Within DFT-PBEsol, Ga3PAsSb (space group Imm2) is found to have a ρ of 5.124 g cm⁻³, an avg. NN distance rNN of 2.455 Å, a lattice constant a of 4.060 Å, a lattice parameter b of 4.061 Å, a cell parameter along the c axis of 17.17 Å and a mean distance between the gallium site and the 4 closest atoms of 2.486 Å.
Within MS2, Ni2PtCoSi4 (space group Pm) is found to have a density of states N(E) averaged over approximately EF ± 0.2 eV of 0.268 states/eV per atom.
A two-dimensional (2D) nanosheet of SnZnBr6 (both in-plane lattice constants changed by +4%) was studied in DFT-PBEsol, where its CBM effective mass equals 1.01 m₀.
Hg3Mg5S4Se4 (space group R3m) was studied in PET-OMat-S (machine-learned potential) (remark: without LO-TO splitting), where its highest optical phonon frequency at Γ equals 355 cm⁻¹.
CdMn5Se (space group P4/mmm) (-1.6% equibiaxial strain in (001)) was studied in DFT-PBEsol, where its lattice constant a equals 3.759 Å, its cell parameter along the c axis equals 6.942 Å, its ρ equals 7.889 g cm⁻³, its avg. NN distance rNN equals 2.497 Å, its d_min(Cd–first shell) equals 2.658 Å and its largest Cd–ligand distance in the first coordination shell equals 2.692 Å.
AlGaLu2S5O (space group Cm) was studied in MACE-MPA-0 (machine-learned potential), where its frequency of the lowest Γ-point optical mode (negative values denote imaginary frequencies) equals -225.4 cm⁻¹.
Ti2MgO4 spinel (space group Fd-3m) (+2% equibiaxial strain in (001)) was studied in MACE-MPA-0 (machine-learned potential), where its volume per atom equals 11 Å³ per atom.
Within PET-OMat-S+D3(BJ) (machine-learned potential), CsVBr3 (space group P63/mmc) (-1.5% biaxial strain in the (0001) plane) is found to have an energy relative to the unstrained structure of 1.476 meV per atom and an average in-plane stress (tensile positive) of -0.561 GPa.
Within revPBE, zinc-blende InP (space group F-43m) is found to have a volume per atom of 27 Å³ per atom. In the lab, it shows a volume of 25.03 Å³/atom (diffraction).
Within PBE+D3(BJ), hexagonal CdSe ((0001) in-plane biaxial strain of +2.4%, no out-of-plane cell relaxation) is found to have a harmonic mean of the directional hole effective masses of 0.177 m₀, an energy relative to the unstrained structure of 10.50 meV per atom and an average in-plane stress (tensile positive) of 2.470 GPa. Experimentally, unstrained CdSe (P63mc) has a hole mass of 0.6 m_e (density-of-states).
Within SevenNet-l3i5+D3(BJ) (machine-learned potential), BaHgAsF (space group P4/nmm) (remark: without LO-TO splitting) is found to have a highest optical phonon frequency at Γ of 235 cm⁻¹.
Within DFT-PBE, NiPt2IrSi4 (space group Pm) (+1.5% equibiaxial strain in (100)) is found to have a largest Si–ligand distance in the first coordination shell of 2.814 Å and an εzz (z normal to the (100) plane) of -1.041 %.
NbAg3S4 (space group P-43m) was studied in PET-MAD-S 1.6 (machine-learned potential), where its frequency of the lowest Γ-point optical mode (negative values denote imaginary frequencies) equals 47.79 cm⁻¹.
Li3PS4 (space group I-42m) was studied in HSE06@PBE, where its calculated direct gap Eg,dir equals 4.028 eV.
Within PBE+U, V2Sb2Ga2O9 (space group Pbam) is found to have an E_form of -2.2 eV/atom.
In3Ga2Sb3As2 (space group Imm2) was studied in PET-OMAD-S (machine-learned potential) (remark: without LO-TO splitting), where its highest optical phonon frequency at Γ equals 222 cm⁻¹.
Within PBE+U, Na2Cr6O13 (space group C2/m) is found to have a largest local magnetic moment (spin contribution) of 2.610 μ_B.
Within MACE-MPA-0 (machine-learned potential), AuIrMn6 (space group P-6m2) is found to have an elastic stiffness coefficient c44 of 50.00 GPa, a ν (Hill average) of -0.024, a longitudinal wave velocity of the polycrystalline aggregate of 3.376 km s⁻¹, a shear sound speed (polycrystalline) of 2.415 km s⁻¹ and a θD from elastic constants of 333.1 K.
ordered Hf0.5Ti0.5N (space group P3m1) was studied in MACE-MPA-0 (machine-learned potential), where its frequency of the lowest Γ-point optical mode (negative values denote imaginary frequencies) equals 66.34 cm⁻¹.
Within PBE+D3, ordered Cd0.5Zn0.5Te (space group P3m1) is found to have a volume per atom of 31 Å³ per atom.
Within PBE+D3(BJ), MgHfO3 (space group P4mm) (remark: doubtful) is found to have a harmonic mean of the directional hole effective masses of 1.799 m₀.
Sn2Ir2Ho (space group I4/mmm) (fixed HoFe2Sn2 cell) was studied in DFT-PBEsol, where its avg. NN distance rNN equals 2.694 Å and its mean distance between the iridium site and the 4 closest atoms equals 2.565 Å.
Within DFT-PBEsol, Nb3Ti2N5 (space group C2/m) (+1% uniaxial strain parallel to [100]) is found to have a density of states N(E) averaged over approximately EF ± 0.2 eV of 0.423 states/eV per atom, an energy relative to the unstrained structure of 0.903 meV per atom and an applied uniaxial stress (σ > 0 for tension) of 3.094 GPa.
Within PBE+D3(BJ), MoReS4 (space group P-6m2) is found to have a density of states N(E) averaged over approximately EF ± 0.2 eV of 0.570 states/eV per atom.